Calculated properties

Q: What does r²SCAN give for fluorite-type Sn2Pt (110) in Fm-3m (4.6 Å slab) (remark: doubtful)?
A: The vacuum work function is 4.48 eV.

Task: estimate the r²SCAN result for InAgIrMg (110) in F-43m (4.6 Å slab).
Answer: vacuum work function 3.97 eV

Q: What does r²SCAN give for Au2PtLa8 (110) in C2/m (10.0 Å slab)?
A: The vacuum work function is 2.74 eV.

Q: What does GGA-PBEsol give for a Ge-for-Bi substitution in a sheet of BiSnSbTe4 (1/4 substitution)?
A: The vacuum work function is 5.07 eV.

Task: estimate the v2-sregTM result for Ir2ZrCa (110) in P4/mmm (11.4 Å slab).
Answer: vacuum work function 3.78 eV

Task: estimate the GGA-PBEsol result for a (110) film of RuTi (≈9 Å thick, Ti → Al substitution at the outermost Ti sites).
Answer: vacuum work function 4.70 eV

Q: What does r2SCAN+D3(BJ) give for a sheet of RuMnSe2 in P-4m2 (1 ML) (remark: doubtful)?
A: The vacuum work function is 4.47 eV.

Q: What does DFT-LDA give for PtMg2 (101) in I4/mcm (18.9 Å slab)?
A: The vacuum work function is 4.06 eV.

Task: estimate the HSE result for Zn2Au2MgBa (10-10) in P-3m1 (15.6 Å slab).
Answer: vacuum work function 3.68 eV

Q: What does r²SCAN give for Al2PtRhLa (100) in P4/nmm (4.3 Å slab)?
A: The vacuum work function is 2.66 eV.

Q: What does r²SCAN give for In5TiSc4 (110) in P4/mmm (8.8 Å slab)?
A: The vacuum work function is 3.87 eV.

Q: What does N12 give for a (100) film of GaInPd2Ca (film thickness ~9 Å, plane indexed on the ordered lattice, Al replacing the outermost Ga atoms)?
A: The vacuum work function is 3.53 eV.

Task: estimate the HSE result for BiSn3Cu2Au2 (11-20) in P3m1 (4.3 Å slab).
Answer: vacuum work function 4.45 eV

Q: What does SG4 give for AlPd8 (001) in I4/mmm (3.9 Å slab)?
A: The vacuum work function is 4.89 eV.

Q: What does GGA-PBEsol give for PtIrGe2 (010) in P2_1/m (7.4 Å slab)?
A: The vacuum work function is 4.80 eV.

Q: What does DFT-LDA give for a neutral Sb vacancy (site 2 of 2) in a sheet of Sb2S3 (30-atom cell)?
A: The vacuum work function is 5.46 eV.

Task: estimate the HSEsol result for AuBa2Se (010) in Pmmn (13.1 Å slab).
Answer: vacuum work function 2.43 eV

Task: estimate the HSE result for Ni2Pt (010) in Cmcm (11.0 Å slab) (remark: doubtful: the cells may be in different spin or electronic states, so their differences needn't come from the stated change).
Answer: vacuum work function 4.92 eV

Q: What does HSEsol give for the (11-20) surface of TiV3C2P2 in P3m1 (4.6 Å film)?
A: The vacuum work function is 4.54 eV.

Q: What does HSE give for Cu3Ni (11-20) in P-6m2 (7.5 Å slab) (remark: doubtful)?
A: The vacuum work function is 4.22 eV.

Experiment gives FeSi2 (Cmce) a work function of 4.7 eV (film, ultraviolet photoelectron spectroscopy).
Task: estimate the r²SCAN result for α-iron disilicide (001) (10.2 Å slab).
Answer: vacuum work function 5.59 eV

Q: What does r²SCAN give for NiPtCo2Fe2 (11-20) in P-3m1 (8.1 Å slab)?
A: The vacuum work function is 4.93 eV.

Q: What does GGA-PBEsol give for Au6PdMg2 (010) in C2/m (7.9 Å slab)?
A: The vacuum work function is 4.55 eV.

Q: What does r²SCAN give for a (10-10) film of Sn3NiRu2Sc3 (film thickness ~13 Å, plane indexed on the ordered lattice, Ti replacing the outermost Sc atoms)?
A: The vacuum work function is 4.40 eV.

Task: estimate the r2SCAN+SOC result for Hf8Si (100) in I4/mmm (18.6 Å slab).
Answer: vacuum work function 3.61 eV

Task: estimate the rev-vdW-DF2 result for CaSr5 (010) in Pmmn (6.2 Å slab).
Answer: vacuum work function 2.50 eV

Q: What does mTASK give for NbTi2Mg (110) in P4/mmm (4.7 Å slab) (remark: doubtful: the run may have ended in a false, metastable or unconverged electronic or spin state)?
A: The vacuum work function is 3.29 eV.

Q: What does HISS give for Zr4CN3 (11-20) in P-3m1 (4.8 Å slab)?
A: The vacuum work function is 3.51 eV.

Task: estimate the GGA-PBEsol result for V3Ti2C4 (001) in C2/m (6.3 Å slab).
Answer: vacuum work function 3.13 eV

Task: estimate the DFT-LDA result for Cu3CoTi4 (100) in I4mm (4.3 Å slab).
Answer: vacuum work function 4.26 eV

Q: What does GGA-PBEsol give for AlFe2 (110) in I4/mmm (10.1 Å slab)?
A: The vacuum work function is 4.91 eV.

Task: estimate the GGA-PBEsol result for AlFe2LaO6 (100) in Imm2 (5.6 Å slab) (remark: doubtful).
Answer: vacuum work function 4.99 eV